First-principles data

| compound | symmetry | method | remark | computed VBM–CBM gap [eV] | observed |
|---|---|---|---|---|---|
| SrPr₂Si₂S₈ | Cc | HSE | 4f levels left out | 3.72 | - |
| CuZn₂AlTe₄ | I-42m | HSE | - | 2.19 | - |
| silicon dicarbodiimide (Si(CN₂)₂) | Pn-3m | HSE | - | 5.57 | - |
| LiBaF3 | Pm-3m | r²SCAN | - | 7.40 | optical gap 10.08 eV (single crystal, VUV absorption edge) |
| Mg₂Cu | Fddd | r²SCAN | - | 0.00 | band gap 0 eV (metallic, no gap) |
| MgCoNi | Amm2 | r²SCAN | - | 0.00 | - |
| CaSbF₅ | Pbcm | HSE | - | 6.15 | - |
| Ca3MgTe4 | Cmmm | HSE | - | 2.22 | - |
| CsS₃Br₂ | P-1 | HSE | - | 2.86 | - |
| Pt₃In₄ | R-3m | r²SCAN | - | 0.00 | - |
| RaPd₂P₄ | I4/mmm | r²SCAN | - | 0.00 | - |
| Mg₂SnF₆ | P-31m | HSE | - | 5.49 | - |